- ZrCuRbSe<sub>3</sub> (Cmcm): LDA volume 23.5 A^3/atom
- beta-tungsten oxide (W<sub>10</sub>O<sub>29</sub>): HSE06+D3 total magnetic moment per atom 0.00 μ_B/atom
- Al<sub>4</sub>CaO<sub>7</sub> (C2/c): PBEsol enthalpy of formation -3.09 eV per atom; vs experimental value: formation enthalpy = -950.7 kcal/mol, or -3.436 eV/atom (298 K)
- BaV<sub>2</sub>O<sub>8</sub>Se (Pnma), structure from r2SCAN relaxation: LC-ωPBE calculated electronic band gap 8.67 eV; vs experimental value: band gap = 2.13 eV (powder, UV-vis diffuse reflectance)
- RbTiO(PO4) (Pna21): vdW-DF-cx volume 13.9 A^3/atom; vs experimental value: volume = 14.00 Å³/atom (diffraction)
- scheelite WCaO<sub>4</sub>: HSEsol (remark: without LO-TO splitting) highest-frequency Γ mode without LO–TO splitting 957 cm-1; vs experimental value: highest zone-centre phonon = 910 cm⁻¹ (spontaneous Raman)
- half-Heusler SnNiTi (F-43m): r²SCAN bulk modulus K 137 GPa; vs experimental value: bulk modulus = 124.9 GPa
- Ag<sub>2</sub>Y (I4/mmm): vdW-DF2 enthalpy of formation -0.39 eV per atom; vs experimental value: formation enthalpy = -79.8 kJ/mol (high-temperature direct synthesis calorimetry)
- alpha-Sr<sub>3</sub>P<sub>2</sub>O<sub>8</sub> (R-3m): PBE0 calculated direct gap E<sub>g</sub>^dir 8.33 eV
- Ru<sub>2</sub>CeSi<sub>2</sub> (I4/mmm): BLYP enthalpy of formation -0.78 eV per atom
- AlB2-type YSi<sub>2</sub>: HSE06 enthalpy of formation -0.53 eV per atom
- trigonal SbI<sub>3</sub>: r²SCAN cohesive energy 1.96 eV per atom; vs experimental value: cohesive energy = 1.73 eV per atom (heats of formation)
- EuOs4Sb12 (Im-3): RPBE site-resolved spin magnetic moment of Eu 6.82 μB, site-resolved spin magnetic moment of Os 0.09 μB
- A15 Nb3Ge (Pm-3n): optB86b-vdW total magnetic moment per atom 0.00 μ_B/atom
- marcasite RuP<sub>2</sub>: BLYP volume 15.6 A^3/atom; vs experimental value: volume = 14.42 Å³/atom (diffraction)
- AgAsSe<sub>2</sub> (R-3m): HSEsol volume 20.7 A^3/atom; vs experimental value: volume = 22.54 Å³/atom (diffraction)
- inverse spinel Ga<sub>2</sub>CoO<sub>4</sub> (Imma), lattice parameters and atomic positions from r2SCAN+U: r²SCAN+U with independent particles and HSE06's gap electronic part of the relative permittivity (ε<sub>el</sub>) 3.80
- LiF (Fm-3m): PET-MAD, harmonic, on a structure that the potential relaxed and DFT didn't TO phonon frequency at Γ 306 cm-1; vs experimental value: zone-centre TO phonon = 307 cm⁻¹ (cubic)
- PbLi<sub>2</sub>GeS<sub>4</sub> (I-42m): B3LYP calculated direct gap E<sub>g</sub>^dir 3.37 eV
- perovskite MnRbF<sub>3</sub> (Pm-3m): RPBE volume 16.9 A^3/atom
- wurtzite GaN (P63mc): r²SCAN (remark: without LO-TO splitting) highest-frequency Γ mode without LO–TO splitting 696 cm-1; vs experimental value: highest zone-centre phonon = 692 cm⁻¹ (300 K, inelastic x-ray scattering)
- double perovskite AgTlCs<sub>2</sub>Br<sub>6</sub>: B3LYP enthalpy of formation -1.16 eV per atom
- KZn₄(BO₃)₃ (P2/c): PBE calculated electronic band gap 2.85 eV
- thio-LISICON Li<sub>4</sub>GeS<sub>4</sub>, structure from r2SCAN relaxation: HISS calculated direct gap E<sub>g</sub>^dir 4.14 eV; vs experimental value: band gap = 4.13 eV (orthorhombic)
- carobbiite (KF): vdW-DF3-opt2 effective isotropic shear modulus μ 18.8 GPa, polycrystalline Young's modulus E 47.7 GPa, Poisson coefficient ν in the isotropic approximation 0.268, C11 77.1 GPa, C12 12.9 GPa, C13 12.9 GPa; vs experimental value: shear modulus = 16.4 GPa (single crystal, Voigt-Reuss-Hill average of single-crystal constants), Young's modulus = 41 GPa, Poisson's ratio = 0.275 (NaCl structure, polycrystal, 298 K, Voigt-Reuss-Hill average of single-crystal constants, from single-crystal elastic constants), C11 = 65.6 GPa (NaCl structure, single crystal, 298 K, adiabatic, ultrasonic), C12 = 15.2 GPa (single crystal, 300 K)
- wurtz-stannite CdCu<sub>2</sub>SiS<sub>4</sub>: vdW-DF-cx volume 18.9 A^3/atom; vs experimental value: volume = 19.24 Å³/atom (diffraction)
- W<sub>2</sub>YbLiO<sub>8</sub> (P2/c): r²SCAN calculated direct gap E<sub>g</sub>^dir 0.90 eV
- SnF<sub>4</sub> (I4/mmm): optB88-vdW volume 13.4 A^3/atom; vs experimental value: volume = 13.01 Å³/atom (diffraction)
- eulytine-type Bi<sub>4</sub>Ge<sub>3</sub>O<sub>12</sub>: RPBE volume 17.1 A^3/atom; vs experimental value: volume = 15.22 Å³/atom (diffraction)
- KAg2SbS4 (I-42m): r²SCAN+rVV10 enthalpy of formation -0.48 eV per atom
- RhAs3 (Im-3): r²SCAN+D4 bulk modulus K 133 GPa; vs experimental value: bulk modulus = 130 GPa (skutterudite)
- cubic PrH<sub>2</sub>: MS2 lattice parameter a 5.515 angstrom; vs experimental value: a = 5.517 Å (fcc)